BaMo2O2(P2O7)2 in P21/c
functional: r2SCAN+U and HSE06
ε_inf: 3.07
lattice contribution to the permittivity ε_latt: 5.44
refractive index (RI): 1.75
optical birefringence: 0.041
reflectivity below the band gap: 0.075
electronic dipole polarizability: 29.8 Å³ per formula unit

CaCoTeO5 in No. 15
functional: HSE
ε_inf: 3.58
refractive index (RI): 1.89
optical birefringence: 0.055
reflectivity below the band gap: 0.095
electronic dipole polarizability: 11.5 Å³ per formula unit

K2PbCr2O8 in R-3m
functional: HSE
ε_inf: 3.48
refractive index (RI): 1.87
optical birefringence: 0.207
reflectivity below the band gap: 0.091
electronic dipole polarizability: 21.1 Å³ per formula unit

Zn3Sn2O7 in No. 36
functional: HSE
ε_inf: 4.12
refractive index (RI): 2.03
optical birefringence: 0.019
reflectivity below the band gap: 0.115
electronic dipole polarizability: 16.2 Å³ per formula unit

chalcopyrite AgGaS2
functional: HSE
ε_inf: 5.73
refractive index (RI): 2.39
optical birefringence: 0.054
reflectivity below the band gap: 0.169
electronic dipole polarizability: 12.6 Å³ per formula unit
expt.: electronic permittivity = 5.7 (optical reflectivity), refractive index = 2.4 (chalcopyrite, mid-infrared), size of the birefringence = 0.053 (single crystal, negative (ne < no))

BaFe2(P2O7)F2 in Pmmn
functional: HSE
ε_inf: 2.66
refractive index (RI): 1.63
optical birefringence: 0.023
reflectivity below the band gap: 0.058
electronic dipole polarizability: 16.0 Å³ per formula unit

Ba3Y2WO9 in No. 164
functional: r²SCAN
remark: has imaginary modes
ε_inf: 4.28
refractive index (RI): 2.07
optical birefringence: 0.005
reflectivity below the band gap: 0.121
electronic dipole polarizability: 29.1 Å³ per formula unit
highest polar longitudinal optical phonon frequency: 764 cm^-1

Sr4As2O in I4/mmm
functional: r2SCAN and r2SCAN+rVV10
ε_inf: 6.71
lattice contribution to the permittivity ε_latt: 24.0
refractive index (RI): 2.59
optical birefringence: 0.091
reflectivity below the band gap: 0.196
electronic dipole polarizability: 29.7 Å³ per formula unit

RuSi4P4 in No. 1
functional: r²SCAN
ε_inf: 13.5
lattice contribution to the permittivity ε_latt: 2.96
refractive index (RI): 3.67
optical birefringence: 0.101
reflectivity below the band gap: 0.327
electronic dipole polarizability: 29.1 Å³ per formula unit

In2TeS2 in I41md
functional: HSE
ε_inf: 5.34
refractive index (RI): 2.31
optical birefringence: 0.057
reflectivity below the band gap: 0.157
electronic dipole polarizability: 21.9 Å³ per formula unit

CdI2-type CoI2
functional: HSE
ε_inf: 5.08
refractive index (RI): 2.25
optical birefringence: 0.250
reflectivity below the band gap: 0.148
electronic dipole polarizability: 12.9 Å³ per formula unit

ZnSO4 in Pnma
functional: r²SCAN
remark: has imaginary modes
ε_inf: 2.86
refractive index (RI): 1.69
optical birefringence: 0.015
reflectivity below the band gap: 0.066
electronic dipole polarizability: 6.26 Å³ per formula unit
highest polar longitudinal optical phonon frequency: 1249 cm^-1
expt.: refractive index = 1.669 (zinkosite, at 589 nm)

C6H8CoO4 in No. 15
functional: r2SCAN+rVV10 and HSE06
ε_inf: 2.59
lattice contribution to the permittivity ε_latt: 2.11
refractive index (RI): 1.61
optical birefringence: 0.075
reflectivity below the band gap: 0.054
electronic dipole polarizability: 13.9 Å³ per formula unit

InGaCrF6 in No. 5
functional: HSE
ε_inf: 2.46
refractive index (RI): 1.57
optical birefringence: 0.013
reflectivity below the band gap: 0.049
electronic dipole polarizability: 11.7 Å³ per formula unit

SrCa2S3 in No. 71
functional: HSE
ε_inf: 4.36
refractive index (RI): 2.09
optical birefringence: 0.001
reflectivity below the band gap: 0.124
electronic dipole polarizability: 18.6 Å³ per formula unit

NiP2Se6 in No. 5
functional: r2SCAN and r2SCAN+rVV10
ε_inf: 16.4
lattice contribution to the permittivity ε_latt: 1.34
refractive index (RI): 4.05
optical birefringence: 1.331
reflectivity below the band gap: 0.365
electronic dipole polarizability: 42.1 Å³ per formula unit

Sr6CdSn(BO3)6 in No. 148
functional: HSE
ε_inf: 2.99
refractive index (RI): 1.73
optical birefringence: 0.020
reflectivity below the band gap: 0.071
electronic dipole polarizability: 37.9 Å³ per formula unit

BaTeS3 in No. 33
functional: r2SCAN and r2SCAN+rVV10
ε_inf: 6.58
lattice contribution to the permittivity ε_latt: 5.90
refractive index (RI): 2.57
optical birefringence: 0.125
reflectivity below the band gap: 0.193
electronic dipole polarizability: 22.1 Å³ per formula unit

C8H8Br2CoN4 in I4122
functional: r2SCAN+rVV10 and HSE06
ε_inf: 3.06
lattice contribution to the permittivity ε_latt: 0.83
refractive index (RI): 1.75
optical birefringence: 0.010
reflectivity below the band gap: 0.074
electronic dipole polarizability: 26.6 Å³ per formula unit

Rb3TiCl6 in No. 15
functional: HSE
ε_inf: 2.71
refractive index (RI): 1.64
optical birefringence: 0.014
reflectivity below the band gap: 0.059
electronic dipole polarizability: 25.0 Å³ per formula unit

SrCuCrS3 in No. 11
functional: r2SCAN and HSE06
ε_inf: 6.92
lattice contribution to the permittivity ε_latt: 6.34
refractive index (RI): 2.63
optical birefringence: 0.374
reflectivity below the band gap: 0.202
electronic dipole polarizability: 18.2 Å³ per formula unit

Ba2SrMoO6 in No. 12
functional: r²SCAN
ε_inf: 4.36
lattice contribution to the permittivity ε_latt: 24.6
refractive index (RI): 2.09
optical birefringence: 0.006
reflectivity below the band gap: 0.124
electronic dipole polarizability: 19.9 Å³ per formula unit

CsNdZnTe3 in Cmcm
functional: r2SCAN and r2SCAN+rVV10
ε_inf: 6.16
lattice contribution to the permittivity ε_latt: 5.97
refractive index (RI): 2.48
optical birefringence: 0.431
reflectivity below the band gap: 0.181
electronic dipole polarizability: 33.6 Å³ per formula unit

CsV(SO4)2 in No. 147
functional: HSE
ε_inf: 2.63
refractive index (RI): 1.62
optical birefringence: 0.041
reflectivity below the band gap: 0.056
electronic dipole polarizability: 15.4 Å³ per formula unit

BaSi2O5 in C2/c
functional: HSE
ε_inf: 2.55
refractive index (RI): 1.60
optical birefringence: 0.025
reflectivity below the band gap: 0.053
electronic dipole polarizability: 9.93 Å³ per formula unit
expt.: BaSi2O5 (sanbornite (β, orthorhombic), Pnma): refractive index = 1.617 (at 589 nm, single value for biaxial crystal)

Mg2ScCr3S8 in No. 166
functional: r2SCAN and HSE06
ε_inf: 6.24
lattice contribution to the permittivity ε_latt: 4.34
refractive index (RI): 2.50
optical birefringence: 0.090
reflectivity below the band gap: 0.183
electronic dipole polarizability: 41.5 Å³ per formula unit

CdPtF6 in R-3
functional: HSE
ε_inf: 2.64
refractive index (RI): 1.63
optical birefringence: 0.035
reflectivity below the band gap: 0.057
electronic dipole polarizability: 9.32 Å³ per formula unit

Cs3AlO3 in No. 14
functional: HSE
ε_inf: 2.96
refractive index (RI): 1.72
optical birefringence: 0.035
reflectivity below the band gap: 0.070
electronic dipole polarizability: 15.6 Å³ per formula unit

tetragonal Na2CoP2O7
functional: r2SCAN+U and HSE06
remark: has imaginary modes
ε_inf: 2.41
refractive index (RI): 1.55
optical birefringence: 0.087
reflectivity below the band gap: 0.047
electronic dipole polarizability: 11.8 Å³ per formula unit
highest polar longitudinal optical phonon frequency: 1227 cm^-1

Mg3ZnO4 in No. 123
functional: HSE
ε_inf: 3.31
refractive index (RI): 1.82
optical birefringence: 0.014
reflectivity below the band gap: 0.084
electronic dipole polarizability: 7.82 Å³ per formula unit

EuMgF4 in No. 63
functional: HSE
ε_inf: 2.22
refractive index (RI): 1.49
optical birefringence: 0.036
reflectivity below the band gap: 0.039
electronic dipole polarizability: 5.56 Å³ per formula unit

CaAl2O4 in No. 14
functional: r²SCAN
ε_inf: 2.81
lattice contribution to the permittivity ε_latt: 6.59
refractive index (RI): 1.68
optical birefringence: 0.026
reflectivity below the band gap: 0.064
electronic dipole polarizability: 7.86 Å³ per formula unit
expt.: refractive index = 1.643 (at 589 nm), size of the birefringence = 0.02 (single crystal, at 589 nm)